DFT results

wurtzite GaN in P63mc
functional: PBEsol
bulk modulus: 189 GPa
lab value: bulk modulus 195 GPa (wurtzite)

Zr4AlN3 in No. 194
functional: PET-OMat-S (machine-learned potential)
bulk modulus: 171 GPa

cubic perovskite lead hafnium oxide
functional: CHGNet 0.3.0 (machine-learned potential)
bulk modulus: 170 GPa
lab value: PbHfO3 (orthorhombic perovskite, Pbam): bulk modulus 142 GPa

ZrOSe in No. 129
functional: SevenNet-0 (machine-learned potential)
bulk modulus: 147 GPa

Hg5S2Se3 in No. 119
functional: PET-OMat-S (machine-learned potential)
bulk modulus: 43 GPa

TaAl3 in I4/mmm, on the lattice of VAl3
functional: r2SCAN
bulk modulus: 195 GPa

hexagonal indium mononitride
functional: r2SCAN+rVV10
bulk modulus: 143 GPa
lab value: bulk modulus 126 GPa (powder)

In7P5As2 in No. 44, Imm2-ordered, unlike-pair fraction 29%
functional: GFN1-xTB (tight binding)
bulk modulus: 63 GPa

CoZnO2 in No. 187
functional: MACE-MPA-0 (machine-learned potential)
bulk modulus: 118 GPa

Ca2MgNiO6 in No. 123
functional: PET-OMat-S (machine-learned potential)
bulk modulus: 104 GPa

Nb2Si in No. 225
functional: PBE
bulk modulus: 156 GPa

MgCoAu in No. 38
functional: SevenNet-0 (machine-learned potential)
bulk modulus: 91 GPa

HfZr2N3 in P-3m1
functional: PET-OMAD-S (machine-learned potential)
bulk modulus: 250 GPa

CdMgTe2 in No. 156
functional: PBE
bulk modulus: 35 GPa

Pt5ZnSi in No. 123
functional: MACE-MPA-0 (machine-learned potential)
bulk modulus: 194 GPa

GeSi2 in No. 156
functional: PET-OMat-S (machine-learned potential)
bulk modulus: 75 GPa

cubic BaTiO3 in Pm-3m, started as Pm-3m
functional: rigid-ion Morse (force field)
bulk modulus: 163 GPa
lab value: bulk modulus 200 GPa (cubic perovskite)

bismuth orthoniobate in No. 65
functional: MACE-MPA-0 (machine-learned potential)
bulk modulus: 158 GPa

zinc-blende HgSe in F-43m
functional: r2SCAN
bulk modulus: 50 GPa
lab value: bulk modulus 50 GPa

Cd2ZnSeTe2 in No. 156
functional: r2SCAN
bulk modulus: 47 GPa

PbSiGe2 in No. 115
functional: PET-OMat-S (machine-learned potential)
bulk modulus: 48 GPa

CdHgSSe in P3m1
functional: Stillinger-Weber (force field)
bulk modulus: 59 GPa

elemental tin in No. 221
functional: PBE
bulk modulus: 46 GPa
lab value: Sn (I41/amd): bulk modulus 52.3 GPa

L12 Pt3Zn
functional: PBEsol
bulk modulus: 246 GPa